FeHf(BO3)2 [P-1] by r2SCAN+U → formation energy from the elements -2.82 eV per atom
PdPb7 [I4/m] by r2SCAN → formation energy from the elements -0.08 eV per atom
CoPdAs [P4/nmm] by r2SCAN → formation energy from the elements -0.28 eV per atom
U3Rh4Ge4 [Immm] by r2SCAN → formation energy from the elements -0.72 eV per atom
Li5AuI6 [P3m1] by r2SCAN+rVV10 → formation energy from the elements -1.09 eV per atom
RaCaI4 [P2/c] by HSEsol → formation energy from the elements -1.86 eV per atom
Nb2Co [I4/mcm] by r2SCAN → formation energy from the elements -0.09 eV per atom
CaTi4O9 [I-4] by r2SCAN → formation energy from the elements -3.27 eV per atom
CdAl2GeAs4 [I-42m] by r2SCAN+rVV10 → formation energy from the elements -0.36 eV per atom
MnCrO4 [P2/c] by r2SCANh → formation energy from the elements -1.97 eV per atom
ordered K2OsTa0.5Nb0.5O6 [I4_1/amd] by HSE06+D3 → formation energy from the elements -2.03 eV per atom
sodium magnesium fluoride (NaMgF3) [Pm-3m] by r2SCAN → formation energy from the elements -3.46 eV per atom [experiment: NaMgF3 (Pnma): formation enthalpy = -1702 kJ/mol (powder, 298 K, precipitation calorimetry)]